Simulation summary

With DFT-PBE, we obtain for rhombohedral KLiTa2O6 [R3, #146] ((0001) biaxial strain, ε = -2.4%) an energy difference ΔE with respect to the unstrained lattice of 7.888 meV per atom and a mean in-plane stress (negative in compression) of -3.905 GPa.

With PBE+D3(BJ), we obtain for W4Se7Te [Pm] (+1.6% biaxial strain in the (001) plane) a cell volume per atom of 21.0 Å³/atom.

Calculations on WReSe4 [P-6m2] (at 2 GPa) with PBE+D3(BJ) yield a density of states within about 0.2 eV of the Fermi energy of 0.521 states/eV per atom.

Calculations on orthorhombic SrAg2ZrTe4 [Cmm2, #35] with DFT-r2SCAN yield a formation enthalpy of -0.86 eV per atom.

Calculations on pyrite palladium diselenide with PET-OMAD-S (machine-learned potential) yield a cell volume per atom of 19.4 Å³/atom. As measured, PdSe2 (Pbca) has a volume of 21.20 Å³/atom (diffraction).

Calculations on GeBi4Te7 [P-3m1] with rev-vdW-DF2 yield an electron effective mass of 0.11 m_e. Measurements on it find an electron mass of 0.27 m_e (298 K, conductivity mass, strongly degenerate n-type, plasma-edge reflectivity).

Calculations on cubic palladium ditelluride [Pa-3, #205] with PET-OMAD-S (machine-learned potential) (remark: without LO-TO splitting) yield a highest phonon wavenumber at q = 0 (without LO–TO splitting) of 170 cm^-1.

Calculations on orthorhombic ScGe2NbO6 [Amm2, #38] ((001) biaxial strain, ε = -2%) with PET-MAD-S 1.6 (machine-learned potential) yield an energy difference ΔE with respect to the unstrained lattice of 6.501 meV per atom and a mean in-plane stress (negative in compression) of -3.844 GPa.

With DFT-PBEsol, we obtain for orthorhombic HfSnO4 [Cmmm, #65] (under +4.5% shear between [010] and [001]) (remark: doubtful) a largest O–ligand distance in the first coordination shell of 2.108 angstrom.

Calculations on rhombohedral ordered In0.5Ga0.5Bi [R-3m, #166] with PET-MAD-S 1.6 (machine-learned potential) yield an elastic stiffness constant C44 of 29.07 GPa, a Poisson's ratio ν_H in the Hill approximation of 0.341, an aggregate compressional wave velocity V_P of 2.754 km s⁻¹, a transverse sound velocity v_t of the polycrystalline aggregate of 1.354 km s⁻¹ and a θ_D from elastic constants of 148.4 K.

With optB88-vdW, we obtain for TaMoS4 [P-6m2] (remark: doubtful: it includes the strain energy of another functional's geometry) a formation enthalpy of -1.21 eV per atom.

With DFT-PBEsol, we obtain for orthorhombic RhAg [Cmmm, #65] a formation enthalpy of 0.32 eV per atom.

With DFT-PBEsol, we obtain for epsilon-cobalt monosilicide a lattice parameter a of 4.399 angstrom, a D_calc of 6.791 g/cc, an average nearest-neighbor distance ⟨d_NN⟩ of 2.305 angstrom, a minimum first-shell coordination distance d_min of Si of 2.305 angstrom and a largest Si–ligand distance in the first coordination shell of 2.722 angstrom. In the lab, CoSi (P213) shows a = 4.447 Å (FeSi type (B20), X-ray diffraction) and a density of 6.506 g/cm³ (FeSi type).

With HSE06@PBE, we obtain for hexagonal boron nitride [P-6m2, #187] a calculated band gap E_g of 5.68 eV. In the lab, BN (P-6m2) shows an optical gap of 6.04 eV (deep-UV cryogenic micro-photoluminescence of the exciton).

With PET-MAD-S 1.6 (machine-learned potential), we obtain for cubic perovskite BiAlO3 [Pm-3m] a cell volume per atom of 10.6 Å³/atom.

With MACE-MPA-0 (machine-learned potential), we obtain for rhombohedral Nd2Li3Ag [R-3m, #166] an elastic stiffness constant C44 of 13.23 GPa, a Poisson's ratio ν_H in the Hill approximation of 0.344, an aggregate compressional wave velocity V_P of 2.972 km s⁻¹, a transverse sound velocity v_t of the polycrystalline aggregate of 1.449 km s⁻¹ and a θ_D from elastic constants of 168.8 K.

Calculations on NaZnAs [P4/nmm] (+1.5% biaxial strain in the (001) plane) with SevenNet-l3i5 (machine-learned potential) (remark: without LO-TO splitting) yield a highest phonon wavenumber at q = 0 (without LO–TO splitting) of 178 cm^-1.

With DFT-PBEsol, we obtain for 3C-silver a cell volume per atom of 16.6 Å³/atom. When Ag (Fm-3m) is measured, the volume is 17.06 Å³/atom (diffraction).

With LAK, we obtain for trigonal Ga2Al2N3P [P3m1, #156] (remark: doubtful: it includes the strain energy of another functional's geometry) a formation enthalpy of -0.79 eV per atom.

Calculations on trigonal Ru2PtNi [P3m1, #156] with DFT-PBE yield a formation enthalpy of 0.03 eV per atom.

With DFT-PBEsol, we obtain for rhombohedral MgZnHfSnO6 [R3, #146] (+1.2% axial strain in the [0001] direction) an energy difference ΔE with respect to the unstrained lattice of 0.929 meV per atom and a tension-positive uniaxial stress of 2.394 GPa.

With DFT-PBEsol, we obtain for monoclinic Cu2GaAlO4 [C2/m, #12] a calculated band gap E_g of 1.41 eV. As measured, CuAl0.5Ga0.5O2 (alloy, R-3m) has a band gap of 2.84 eV (optical absorption).

With PET-OMat-S (machine-learned potential), we obtain for tetragonal Fe4CoNi3 [P4mm, #99] ((100) biaxial strain, ε = +1.2%) a cell volume per atom of 11.4 Å³/atom.

With DFT-PBEsol, we obtain for tetragonal TaRuNiAl [P4mm, #99] (remark: without LO-TO splitting) a highest phonon wavenumber at q = 0 (without LO–TO splitting) of 332 cm^-1.